* antiperovskite Ca3OSn (Pm-3m), -3% strain applied along the [111] axis: r²SCAN0 mean atomic volume 21.9 Å3/atom; vs experiment: unstrained Ca3OSn (Pm-3m): volume = 22.59 Å³/atom (diffraction)
* GeNbPd (P6_3/mmc): mBEEF mean atomic volume 15.4 Å3/atom
* Rb3ClI2 (P-3m1): PBEsol+D3 mean atomic volume 43.4 Å3/atom
* Hg5Se2Te3 (R3m): Stillinger-Weber (force field) mean atomic volume 31.4 Å3/atom
* Ca3Ga2As4 (C2/c): vdW-DF3-opt2 mean atomic volume 24.1 Å3/atom
* AlBGaInP4 (Pm), -2.4% strain applied along the [001] axis: r2SCAN meta-GGA mean atomic volume 19.1 Å3/atom
* AlCu (Pm-3m), +1.6% (001) biaxial strain: BEEF-vdW mean atomic volume 13.4 Å3/atom; vs experiment: unstrained AlCu (C2/m): volume = 14.03 Å³/atom (diffraction)
* CuF6LiSr (P312): SevenNet-0 (machine-learned potential) mean atomic volume 13.7 Å3/atom
* CuAg2Al (I4/mmm): DFT-LDA mean atomic volume 14.4 Å3/atom
* Sc3Se2Te2 (C2/m): SevenNet-l3i5 (machine-learned potential) mean atomic volume 26.4 Å3/atom
* Pd3PtSr2 (R-3m), +0.8% (10-10) biaxial strain: PET-MAD-S 1.6 (machine-learned potential) mean atomic volume 20.3 Å3/atom
* MgNiS2 (P-4m2): rVV10 mean atomic volume 19.2 Å3/atom
* Ag2HgBr2I2 (P1): r2SCAN meta-GGA mean atomic volume 35.1 Å3/atom
* PbTe4Zn3 (R3m): r2SCAN meta-GGA mean atomic volume 32.4 Å3/atom
* ordered Hf0.5Zr0.5V5 (C2/m), -1.6% (001) biaxial strain: r2SCAN meta-GGA mean atomic volume 14.7 Å3/atom
* Al4N3P (Cm): r²SCAN+D3(BJ) mean atomic volume 12.5 Å3/atom
* PdNiAuSn (I-4m2): SevenNet-0 (machine-learned potential) mean atomic volume 16.3 Å3/atom
* K2Mg3P4Sn (C222): DFT (PBEsol) mean atomic volume 25.2 Å3/atom
* dimanganese boride (I4/mcm), under 8 GPa: HSE06 hybrid DFT mean atomic volume 8.2 Å3/atom; vs experiment: Mn2B (I4/mcm) at ambient pressure: volume = 9.29 Å³/atom (diffraction)
* MgSSeSn (P-4m2): HISS+SOC mean atomic volume 29.6 Å3/atom
* GaIn2N3 (P-3m1), under 20 GPa: r2SCAN meta-GGA mean atomic volume 10.7 Å3/atom
* C8LaY3 (Immm): r2SCAN meta-GGA mean atomic volume 14.8 Å3/atom
* TiW (Fd-3m): PET-OMAD-S (machine-learned potential) mean atomic volume 15.6 Å3/atom
* Au4Al2Sn3BiSb2 (I-42m): r²SCAN+SOC mean atomic volume 24.4 Å3/atom